{"formula": "Al1 Na1 O1 Se1", "sg": "#25", "xc": "PBE+D3(BJ)", "volume [Å³/atom]": 19.1}
{"formula": "Ba2TiSnO6 (barium titanium tin oxide)", "sg": "#225", "xc": "DFT (PBEsol)", "volume [Å³/atom]": 13.3}
{"formula": "ferroelectric LiNbO3", "sg": "#161", "case": "+3% biaxial strain in the (0001) plane", "xc": "DFT (LDA)", "volume [Å³/atom]": 10.6, "experiment": "unstrained LiNbO3 (R3c): volume = 10.62 Å³/atom (293 K, diffraction)"}
{"formula": "Pb2ZrTiO6 (lead zirconium titanium oxide)", "sg": "#123", "xc": "DFT (PBE)", "volume [Å³/atom]": 13.6}
{"formula": "Br2 Cu1 F1 V1", "sg": "#10", "xc": "DFT (r2SCAN)", "volume [Å³/atom]": 20.5}
{"formula": "HfTiO4 (hafnium titanium oxide)", "sg": "#14", "xc": "PBEsol+U", "volume [Å³/atom]": 11.4}
{"formula": "wurtzite ZnO", "sg": "#186", "case": "+1.5% biaxial strain in the (0001) plane", "xc": "rigid-ion Morse (force field)", "volume [Å³/atom]": 11.7, "experiment": "unstrained ZnO (P63mc): volume = 11.90 Å³/atom (293 K, diffraction)"}
{"formula": "Mg2SSe", "sg": "F-43m", "xc": "PET-OMat-S (machine-learned potential)", "volume [Å³/atom]": 25.0}
{"formula": "ScBi2TiO6 (scandium bismuth titanium oxide)", "sg": "#146", "case": "-1.5% biaxial strain in the (0001) plane", "xc": "PET-MAD-S 1.6 (machine-learned potential)", "volume [Å³/atom]": 12.8}
{"formula": "ZrTi2N3 (zirconium titanium nitride)", "sg": "#164", "case": "+0.75% uniaxial strain along [0001]", "xc": "PET-OMAD-S (machine-learned potential)", "volume [Å³/atom]": 10.1}
{"formula": "Ge1 Hf2 N4", "sg": "#160", "xc": "DFT (LDA)", "volume [Å³/atom]": 11.9}
{"formula": "cubic SrTiO3", "sg": "Pm-3m", "xc": "TPSS", "volume [Å³/atom]": 12.1, "experiment": "volume = 11.91 Å³/atom (diffraction)"}
{"formula": "Ti2WMoS8", "sg": "P3m1", "xc": "GFN1-xTB (tight binding)", "remark": "doubtful: it relaxed to a cell whose proportions differ from the given one's by over 8%", "volume [Å³/atom]": 17.1}
{"formula": "SnPb8Si (tin lead silicide)", "sg": "#8", "xc": "DFT (PBEsol)", "volume [Å³/atom]": 38.1}
{"formula": "CsPb2Cl5 (cesium lead chloride)", "sg": "#140", "xc": "PBEsol+D3", "volume [Å³/atom]": 29.0, "experiment": "volume = 30.19 Å³/atom (223 K, diffraction)"}
{"formula": "Ba1 O6 Sn1 Sr1 Ti1", "sg": "#47", "xc": "DFT (PBEsol)", "volume [Å³/atom]": 13.0}
{"formula": "Th2ZnN3 (thorium zinc nitride)", "sg": "#71", "xc": "DFT (LDA)", "volume [Å³/atom]": 14.3}
{"formula": "Ge5SnSiC5", "sg": "Pm", "case": "-0.5% uniaxial strain along [010]", "xc": "MACE-MPA-0 (machine-learned potential)", "volume [Å³/atom]": 14.5}
{"formula": "Pt2SSe3", "sg": "Cm", "case": "-0.8% biaxial strain in the (100) plane", "xc": "DFT (LDA)", "volume [Å³/atom]": 18.8}
{"formula": "Sc3LaB (scandium lanthanum boride)", "sg": "#221", "xc": "MACE-MPA-0 (machine-learned potential)", "volume [Å³/atom]": 22.6}
{"formula": "GaAl2As3", "sg": "P3m1", "xc": "r2SCAN+rVV10", "volume [Å³/atom]": 22.7}
{"formula": "Br1 N1 Nb1", "sg": "#65", "xc": "PET-OMat-S (machine-learned potential)", "volume [Å³/atom]": 17.8}
{"formula": "PtCo3Ge2Si2", "sg": "Pm", "case": "-2% uniaxial strain along [001]", "xc": "DFT (r2SCAN)", "volume [Å³/atom]": 13.0}
{"formula": "Ti-Nb-Ru compound TiNb3Ru4", "sg": "#65", "case": "+2% uniaxial strain along [100]", "xc": "SevenNet-l3i5 (machine-learned potential)", "volume [Å³/atom]": 15.7}
{"formula": "LaCd3", "sg": "Fm-3m", "case": "at 3 GPa", "xc": "DFT (LDA)", "volume [Å³/atom]": 22.3}
{"formula": "Ba3Ti2SnO9 (barium titanium tin oxide)", "sg": "#123", "xc": "MACE-MPA-0 (machine-learned potential)", "volume [Å³/atom]": 13.6}
{"formula": "H1 Li1 N2 O6", "sg": "#155", "xc": "PBE+D3", "volume [Å³/atom]": 9.5}
{"formula": "Ni-V compound NiV2", "sg": "#225", "xc": "DFT (PBE)", "volume [Å³/atom]": 14.6}
{"formula": "Ag2Hg", "sg": "P-6m2", "xc": "DFT (PBE)", "volume [Å³/atom]": 19.8}
{"formula": "MgZnW2O8 (magnesium zinc tungsten oxide)", "sg": "#3", "xc": "CHGNet 0.3.0 (machine-learned potential)", "volume [Å³/atom]": 11.5}
{"formula": "Bi1 Ca1 Mg2 P1", "sg": "#156", "xc": "PET-OMAD-S (machine-learned potential)", "volume [Å³/atom]": 25.1}
{"formula": "cubic perovskite PbSnO3", "xc": "DFT (r2SCAN)", "volume [Å³/atom]": 13.6, "experiment": "PbSnO3 (Fd-3m): volume = 15.39 Å³/atom (diffraction)"}